DFT results

DFT-r2SCAN gives In3PSb2 in P3m1 (on the lattice of In3AsSb2) a density of states N(E) averaged over approximately EF ± 0.2 eV of 0.035 states/eV per atom.
GFN1-xTB (tight binding) gives SnSi₄C₃Ge₂ in R3m a density of states N(E) averaged over approximately EF ± 0.2 eV of 0.166 states/eV per atom.
GW (G0W0 from PBE) gives ordered Hf₀.₅Zr₀.₅O₂ in Pc a theoretical E_gap of 5.60 eV.
DFT (LDA) gives CaSnO3 in R3m (at 4 GPa) a theoretical direct band gap of 3.097 eV.
DFT-PBEsol gives Fe₃Ge₂ in P-6m2 a formation energy from the elements of -0.12 eV per atom.
DFT-PBE gives ZrSi₄GeN₈ in I-4 (+0.8% biaxial strain parallel to (001)) (remark: doubtful) a reciprocal of the direction-averaged inverse hole effective mass of 2.317 mₑ.
DFT-PBEsol gives WC-type TaN (uniaxial strain ε = +1.2% along [0001]) a lowest zone-centre optic mode frequency (negative when imaginary) of 519.0 cm⁻¹.
In experiments on GeTe (R3m), the highest zone-centre phonon is 122 cm⁻¹ (rhombohedral, A1 mode, Raman). DFT-PBE gives α-GeTe (remark: without LO-TO splitting) a highest Γ-point phonon frequency of 138 cm⁻¹.
DFT-PBEsol gives MnCdTe₂ in Cm a max. atomic spin moment ms of 4.005 Bohr magnetons.
SevenNet-0 (machine-learned potential) predicts that SnIn₄ZnN₆ in Cm has a K0 of 120 GPa.
DFT-PBEsol predicts that ordered GaP₀.₆As₀.₄ in R3m has a volume of 21.1 Å3/atom.
PET-OMat-S (machine-learned potential) predicts that PtNiCo₂ in I4/mmm has a Hill shear modulus of 94.40 GPa, a modulus of elasticity (Hill average) of 238.0 GPa, an elastic stiffness constant C11 of 250.8 GPa, an elastic stiffness constant C12 of 148.5 GPa, an elastic stiffness constant C13 of 113.0 GPa and an elastic stiffness constant C33 of 245.7 GPa.
When unstrained ZnGeP2 (chalcopyrite, I-42d) is measured, the static permittivity is 11.48. DFT-PBEsol gives chalcopyrite ZnGeP2 in I-42d (+1% uniaxial strain along [001]) a total (electronic + ionic) dielectric constant of 13.9.
DFT-PBE gives a sheet of Bi₂Te₃ an ionization potential of 5.44 eV.
DFT-PBEsol predicts that TiCu₄S₄ in I-42m (pressure: 20 GPa) has a volume change of -13.74 %.
DFT-PBE gives TiGeSi in Fdd2 (at 1.5 GPa) a distance from titanium to the furthest atom in its first coordination sphere of 2.837 angstrom and a volume change of -1.170 %.
DFT-r2SCAN gives NiMnCuF₆ in P4₂nm a max. atomic spin moment ms of 4.510 Bohr magnetons.
DFT-PBEsol predicts that tetragonal TiPbO₃ (uniaxial strain ε = +0.8% along [110]) has an average Poisson strain of -0.552 %.
As measured, GaSb (zinc blende, F-43m) has a highest zone-centre phonon of 225.6 cm⁻¹ (Raman scattering). DFT-PBEsol gives wurtzite GaSb in P63mc (remark: without LO-TO splitting) a highest Γ-point phonon frequency of 221 cm⁻¹.
SevenNet-0 (machine-learned potential) predicts that GaHF₂ in P4/mmm has a volume of 12.7 Å3/atom.
Measurements on FeSi (P213) find a band gap of 0.04 eV (approximate value, correlation-induced gap). DFT-r2SCAN predicts that epsilon-FeSi in P213 has a theoretical E_gap of 0.32 eV.
DFT-r2SCAN gives A15 AuTi₃ (-0.8% biaxial strain parallel to (001)) a calculated density of 8.681 g cm⁻³, an average nearest-neighbor distance ⟨dNN⟩ of 2.603 angstrom, a shortest bond length from Ti to its first coordination sphere of 2.515 angstrom, a distance from titanium to the furthest atom in its first coordination sphere of 3.122 angstrom and a relative change in the (001) interplanar spacing of 0.540 %.
DFT-HSE06 predicts that TiPtS4 in P2/m has a theoretical direct band gap of 0.983 eV.
Experimentally, KCuZrS3 (Cmcm) has an optical gap of 1.4 eV (at an unstated temperature, by diffuse reflectance, on a powder). TPSS gives KCuZrS3 in Cmcm (-1% biaxial strain in the (100) plane) a theoretical direct band gap of 0.756 eV.
DFT-r2SCAN predicts that MoKAsCl₂ in P-6m2 has a total magnetic moment per atom of 0.27 μB per atom.
PET-OMAD-S (machine-learned potential) predicts that BiSe₃ in P4/mmm has a K0 of 70 GPa.
rev-vdW-DF2 predicts that WSeTe in P-3m1 (P-3m1 site ordering, fraction of unlike pairs = 0%) has a formation energy from the elements of -0.27 eV per atom.
DFT-PBEsol gives Al₂InGaN₄ in P4/mmm a formation energy from the elements of -0.54 eV per atom.
DFT-PBEsol predicts that HfVSi2 in Pmmm (remark: doubtful: it includes the strain energy of another functional's geometry) has a formation energy from the elements of -0.37 eV per atom.
DFT-PBEsol gives In2HfWO7 in Cm a density of states N(E) averaged over approximately EF ± 0.4 eV of 0.349 states/eV per atom.
DFT-PBE gives Cd₂CuMn in P4/mmm (+1.2% biaxial strain parallel to (001)) (remark: doubtful) a strain energy Es of 0.233 meV atom⁻¹.
DFT-PBEsol gives ordered In₀.₅Ga₀.₅Sb in P3m1 (remark: without LO-TO splitting) a highest Γ-point phonon frequency of 205 cm⁻¹.